GGA-PBEsol run on CsAgH2 (space group R-3m) finished: theoretical band gap = 0.23 eV
HSEsol run on orthorhombic Ca2IrO4 (space group Cmce, No. 64) finished: theoretical band gap = 0.00 eV
GGA-PBEsol run on tetragonal ZrVN2 (space group P4/mmm, No. 123), keeping the ZrTiN2 lattice finished: theoretical band gap = 0.00 eV
r²SCAN run on stannite Cu2CdSnS4 (space group I-42m), -2.4% biaxial strain in the (001) plane finished: theoretical band gap = 0.34 eV [lab value: unstrained Cu2CdSnS4 (tetragonal, I-42m): band gap = 1.38 eV]
GGA-PBE run on monoclinic Ti3O5 (space group C2/m, No. 12), -0.5% (100) biaxial strain finished: theoretical band gap = 0.00 eV [lab value: unstrained Ti3O5 (C2/m): band gap = 0.14 eV]
HSE06@PBE run on Mo2S3Te (space group P3m1) finished: theoretical band gap = 0.87 eV
r2SCAN0 run on tetragonal BaSrTi2O6 (space group P4mm, No. 99) finished: theoretical band gap = 4.33 eV [lab value: Ba0.5Sr0.5TiO3 (alloy, Pm-3m): optical gap = 3.2 eV (film, spin-coated at 8000 rpm on Si(100), annealed 850 C, reflectance Tauc plot)]
HSE06@PBE run on orthorhombic HfSn3O8 (space group Cmmm, No. 65), -1.5% (001) biaxial strain finished: theoretical band gap = 3.48 eV
DFT-LDA run on monoclinic Sn3S2Se4 (space group C2/m, No. 12), C2/m configuration, 33% heteroatomic pairs finished: theoretical band gap = 0.36 eV
GGA-PBE run on hexagonal MgO (space group P6_3mc, No. 186) finished: theoretical band gap = 3.47 eV [lab value: MgO (rock salt, Fm-3m): band gap = 7.83 eV]
HSE06@PBE run on trigonal GaAlSb2 (space group P3m1, No. 156) finished: theoretical band gap = 0.93 eV
DFT-LDA run on rhombohedral MgHgSe2 (space group R3m, No. 160) (remark: doubtful: the gap is so narrow that the bands may be crossed or inverted) finished: theoretical band gap = 0.05 eV
PBE+rVV10L run on tetragonal Pt5TlSi (space group P4/mmm, No. 123), +0.75% (001) biaxial strain finished: theoretical band gap = 0.00 eV
rev-vdW-DF2 run on rhombohedral BiSbTe3 (space group R3m, No. 160) finished: theoretical band gap = 0.00 eV
HSE06@PBE run on rhombohedral Ag2TaNbO6 (space group R3, No. 146) finished: theoretical band gap = 3.96 eV
HSE run on wurtzite GaN (space group P6_3mc, No. 186) finished: theoretical band gap = 3.23 eV [lab value: band gap = 3.42 eV (wurtzite, 300 K)]
DFT-LDA run on rhombohedral S (space group R-3m, No. 166) finished: theoretical band gap = 0.00 eV [lab value: S (Fddd): band gap = 2.65 eV (298 K)]
LAK run on ScGaO3 (space group P63/mmc) finished: theoretical band gap = 3.85 eV
HSE run on orthorhombic CuBiH4 (space group Cmmm, No. 65) finished: theoretical band gap = 0.00 eV
DFT-LDA run on Cs2ScTlCl6 (space group Fm-3m), +1.6% biaxial strain in the (001) plane, other dimensions held finished: theoretical band gap = 3.20 eV
PBE0@PBE run on monoclinic SnSiS4 (space group P2/m, No. 10) finished: theoretical band gap = 2.00 eV
revTPSS run on rhombohedral CrTiCN (space group R3m, No. 160), +2% (0001) biaxial strain (remark: not the ground state) finished: theoretical band gap = 0.00 eV
GGA-PBE run on tetragonal Sr2TiSnO6 (space group P4/m, No. 83) finished: theoretical band gap = 2.36 eV
PBEsol0 run on ZB GaAs finished: theoretical band gap = 1.50 eV [lab value: band gap = 1.42 eV (zincblende, 297 K, earlier measurement quoted from literature)]